With PET-OMAD-S (machine-learned potential), we obtain for MgAg2SiS4 (Pmn21) a volume per atom of 21.0 Å3/atom.
Calculations on Au2RbCsSe2 (Amm2) with PET-MAD-S 1.6 (machine-learned potential) yield a volume per atom of 35.0 Å3/atom.
With DFT-HSE06, we obtain for Mg2Si2Bi3Sb (C2) a volume per atom of 32.0 Å3/atom.
Calculations on VSrF6 (R-3m) (biaxially strained by -1% in the (11-20) plane) with DFT-r2SCAN yield a volume per atom of 12.6 Å3/atom.
With SCAN+rVV10, we obtain for CoSi2 (I4/mcm) (at 1.5 GPa) a volume per atom of 11.6 Å3/atom. In the lab, CoSi2 (Fm-3m) at ambient pressure shows a volume of 12.87 Å³/atom (diffraction).
Calculations on VTaN2 (P31m) with DFT-HSE06 yield a volume per atom of 10.2 Å3/atom.
Calculations on 3C-carborundum (F-43m) (biaxially strained by +1.5% in the (111) plane) with DFT-r2SCAN yield a volume per atom of 10.6 Å3/atom. In experiments on unstrained SiC (F-43m), the volume is 10.35 Å³/atom (diffraction).
With SCAN+rVV10, we obtain for CsRbK2OI2 (I4mm) a volume per atom of 37.7 Å3/atom.
Calculations on 2H-WSe2 (P63/mmc) with rev-vdW-DF2 yield a volume per atom of 20.6 Å3/atom. In experiments on WSe2 (P63/mmc), the volume is 20.15 Å³/atom (diffraction).
Calculations on ordered W0.5Mo0.5Si (P4mm) with MS-B86bl yield a volume per atom of 14.0 Å3/atom.
With rigid-ion Morse (force field), we obtain for SnMg4SiO8 (P3m1) a volume per atom of 11.7 Å3/atom.
Calculations on NbN (I41md) (-1.2% biaxial strain in the (001) plane) with CHGNet 0.3.0+D3(BJ) (machine-learned potential) yield a volume per atom of 10.8 Å3/atom. In experiments on unstrained NbN (Fm-3m), the volume is 10.47 Å³/atom (diffraction).
Calculations on NbTa2N3 (P6_3/mmc) with BEEF-vdW yield a volume per atom of 11.0 Å3/atom.
With PET-OMat-S (machine-learned potential), we obtain for Sn2GaPtSr (Fmm2) a volume per atom of 24.9 Å3/atom.
Calculations on CuSc6P2 (P-62m) with optB88-vdW (remark: doubtful) yield a volume per atom of 19.0 Å3/atom.
With DFT-PBEsol, we obtain for SbGaO3 (Pcca) a volume per atom of 13.3 Å3/atom.
With DFT-HSE06, we obtain for Ni2C (Pnnm) a volume per atom of 9.3 Å3/atom.
With DFT-HSE06, we obtain for ordered Sc0.75Al0.25N (Pm-3m) (at a pressure of 8 GPa) a volume per atom of 10.4 Å3/atom.
Calculations on Si3GeS4Se4 (P1) with rVV10 yield a volume per atom of 25.7 Å3/atom.
Calculations on TaZr3C4 (Pm-3m) with WC yield a volume per atom of 12.3 Å3/atom.
Calculations on Pt5Ta (C2/m) with DFT-HSE06 yield a volume per atom of 15.4 Å3/atom.
Calculations on PtNaRbC2 (P3m1) with DFT-r2SCAN yield a volume per atom of 23.2 Å3/atom.
With HISS, we obtain for Ga5N2AsSb2 (Cm) a volume per atom of 19.0 Å3/atom.
With MS1, we obtain for TaP2 (P6/mmm) a volume per atom of 14.4 Å3/atom.